First-principles data

We ran HSE06 on CoMn2N in P-6m2, No. 187 and found that its calculated band gap is 0.0 eV.
When Cd3ZnSe4 in R3m is calculated with PBEsol, the calculated band gap is 0.5 eV.
We ran PBEsol on Pt2Ni2CoRu3 in I4mm and found that its calculated band gap is 0.0 eV.
When SrCu2SiSe4 in I222 is calculated with MS2, the calculated band gap is 0.5 eV.
When WNbS4 in R3m, No. 160 is calculated with HSE06+D3(BJ), the calculated band gap is 0.0 eV.
When B4P3As in P3m1, No. 156 (+1.2% [11-20]/[1-100] shear strain) is calculated with r2SCANh, the calculated band gap is 1.5 eV.
When Cd4SSe2Te in P-4m2 (-1% uniaxial strain along [001]) is calculated with PBE0-1/3, the calculated band gap is 2.6 eV.
We ran DD-r2SCANH on C18H10Cl2O2S2 in P-1, No. 2 and found that its calculated band gap is 2.9 eV. Experiment gives it an optical gap of 2.08 eV (295 K, optical spectroscopy).
When C7H7NO3S in P-1, No. 2 (external pressure of 6 GPa) is calculated with GW (G0W0 from r2SCAN), the calculated band gap is 3.6 eV.
We ran TM on CdLi2SiTe4 in I-42m, No. 121 (uniaxially strained by -2.25% along [001], zero transverse strain) and found that its calculated band gap is 1.5 eV.
We ran mBEEF on CsCl-type AlRh (+1.5% (001) biaxial strain, out-of-plane dimension fixed) and found that its calculated band gap is 0.0 eV.
We ran HSE03 on Ba2Ag4InGe3 in P-4m2 (on the lattice of Ba2Ag4InSn3) and found that its calculated band gap is 0.0 eV.
When C7H4Br2O in P21/m, No. 11 (+3% (010) biaxial strain) is calculated with r2SCAN+D3(BJ), the calculated band gap is 2.1 eV.
We ran HSE06 on Ru2LaKO6 in C2/m, No. 12 and found that its calculated band gap is 2.0 eV.
We ran HSE06 on Ni4Co2Fe3Mn in Pmm2, No. 25 and found that its calculated band gap is 0.0 eV.
We ran HSE06 on NiMo8 in I4/mmm, No. 139 (in the V8Ni lattice) and found that its calculated band gap is 0.0 eV.
When TaSiC2 in P-4m2, No. 115 (in the TiSiC2 lattice) is calculated with HSE06, the calculated band gap is 0.0 eV.
We ran HSE06+D3(BJ) on Sn3TaSSe7 in P3m1, No. 156 (+1% (0001) biaxial strain) and found that its calculated band gap is 0.0 eV.
When W5Mo2 in R-3m, No. 166 is calculated with HSE06, the calculated band gap is 0.0 eV.
When MgLi2GeS4 in I-4, No. 82 is calculated with HSE06, the calculated band gap is 4.1 eV.
We ran r2SCAN on GaAlNa2Te4 in Pc, No. 7 and found that its calculated band gap is 2.2 eV.
We ran evGW@r2SCAN on Sr3BaO3 in R3m, No. 160 and found that its calculated band gap is 1.1 eV.
When Sn7In2 in P-31m, No. 162 (+0.5% (0001) biaxial strain) is calculated with TM, the calculated band gap is 0.0 eV.
When La2OS2 in P4/nmm, No. 129 is calculated with HISS, the calculated band gap is 1.0 eV.
When delafossite CuYO2 in R-3m, No. 166 (+2.4% (10-10) biaxial strain) is calculated with HSE06, the calculated band gap is 3.9 eV. In experiments on unstrained CuYO2 (phase not stated), the optical gap is 3.5 eV.
When V7Ta in I4/mmm, No. 139 is calculated with PBEsol, the calculated band gap is 0.0 eV.
We ran evGW0@r2SCAN on HgZn3S4 in P3m1 (+1% biaxial strain in the (0001) plane) and found that its calculated band gap is 2.1 eV.
When GaNiW6 in Pm-3, No. 200 (+1.2% (110) biaxial strain) is calculated with PBEsol+DMFT, the calculated band gap is 0.0 eV.
We ran HSE06 on Lu2AsTe in P63/mmc, No. 194 (in the Sc2AsTe lattice) and found that its calculated band gap is 0.0 eV.
We ran HSE06 on Ba4Cu2Au in P1 (P1 order) and found that its calculated band gap is 0.0 eV.
When Ta3NbRu2 in C2/m is calculated with PBEsol, the calculated band gap is 0.0 eV.
We ran PBEsol+DMFT on Sn4Ni2Ru5 in P3m1, No. 156 and found that its calculated band gap is 0.0 eV.